When Au₂BiSn (space group P-6m2) is calculated with rSCAN (remark: doubtful), the Fermi velocity averaged over the Fermi surface is 8.245 10⁵ m/s.
We ran DFT-PBE on PbSb (space group P4/mmm) (remark: doubtful) and found that its Fermi velocity averaged over the Fermi surface is 10.83 10⁵ m/s.
When hcp rhenium (space group P6₃/mmc) is calculated with DFT-PBEsol (remark: doubtful), the Fermi velocity averaged over the Fermi surface is 5.126 10⁵ m/s.
When SrGeP₂ (space group P3m1) is calculated with DFT-r2SCAN, the Fermi velocity averaged over the Fermi surface is 1.873 10⁵ m/s.
When ZnCuO₂ (space group P4mm) is calculated with DFT-PBEsol, the Fermi velocity averaged over the Fermi surface is 5.231 10⁵ m/s.
When PtNiS₂ (space group Pmmm) is calculated with DFT-PBE (remark: doubtful), the Fermi velocity averaged over the Fermi surface is 2.459 10⁵ m/s.
When SrSnSi2 (space group P4/mmm) (at 0.5 GPa) is calculated with DFT-r2SCAN (remark: doubtful), the Fermi velocity averaged over the Fermi surface is 6.645 10⁵ m/s.
We ran DFT-PBEsol on CuIr (space group P-6m2) and found that its Fermi velocity averaged over the Fermi surface is 3.037 10⁵ m/s, its VRH shear modulus G is 97.05 GPa, its polycrystalline Young's modulus (Hill) is 259.6 GPa, its elastic stiffness constant C11 is 474.9 GPa, its elastic stiffness constant C12 is 223.1 GPa and its elastic stiffness constant C13 is 157.7 GPa.
We ran PW91 on Mo₂CoNi (space group Pmmm) (on the lattice of Fe2CoNi) (remark: doubtful) and found that its Fermi velocity averaged over the Fermi surface is 3.855 10⁵ m/s.
We ran PW91 on CsCl-type LiAg (remark: doubtful) and found that its Fermi velocity averaged over the Fermi surface is 9.109 10⁵ m/s.
We ran DFT-PBE on AgMg (space group R-3m) (remark: doubtful) and found that its Fermi velocity averaged over the Fermi surface is 11.25 10⁵ m/s.
When TlInNP (space group R3m) (at 3 GPa) is calculated with DFT-PBE (remark: doubtful), the Fermi velocity averaged over the Fermi surface is 3.972 10⁵ m/s.
When fcc metallic silver is calculated with AM05, the Fermi velocity averaged over the Fermi surface is 13.94 10⁵ m/s.
In the lab, unstrained CrN (Fm-3m) shows an ordered moment of 2.4 μB (for Cr, in the orthorhombic phase below the Néel point, by neutron diffraction). We ran DFT-r2SCAN on B1 chromium(III) nitride (-1% uniaxial strain along [111]) (remark: not the ground state) and found that its Fermi velocity averaged over the Fermi surface is 2.573 10⁵ m/s, its spin polarisation in the vicinity of the Fermi level is 74.76 % and its largest on-site spin moment is 2.855 Bohr magnetons.
We ran PBE+D3(BJ) on fcc aluminium (remark: doubtful) and found that its Fermi velocity averaged over the Fermi surface is 14.14 10⁵ m/s.
We ran LAK on 2H-gold and found that its Fermi velocity averaged over the Fermi surface is 14.21 10⁵ m/s.